Within DFT (r2SCAN), WTaNaS4 (space group Pmma) is found to have a V/N of 19.4 Å3/atom.

CoWCl5 (space group Cmme) was studied in r²SCAN+U+rVV10, where its V/N equals 26.0 Å3/atom.

Within r²SCAN+rVV10, PtCu2Cl6 (space group C2/m) is found to have a largest atomic magnetic moment of 0.56 μB, a μ_0M of 0.00 T and an energy by which FM order is favored over the best competing order of -9 meV per magnetic atom.

TcCoSi (space group Pnma) was studied in DFT (r2SCAN), where its V/N equals 12.0 Å3/atom.

PdAgKBr6 (space group R3) was studied in hybrid DFT (HSE06), where its calculated lowest direct bandgap equals 1.25 eV.

In the lab, Cs2SO4 (Pnma) shows a volume of 20.13 Å³/atom (diffraction). Within DFT-PBE, Cs2SO4 (space group C2/m) is found to have a V/N of 25.9 Å3/atom.

NiCuO2 (space group P3_121) (compare: mixture) was studied in RPBE against the same mixture, where its RPBE reaction energy for formation from the competing phases equals 51 meV atom⁻¹.

Within r²SCAN+U, Mn5F16 (space group P-1) is found to have a calculated energy band gap of 0.37 eV.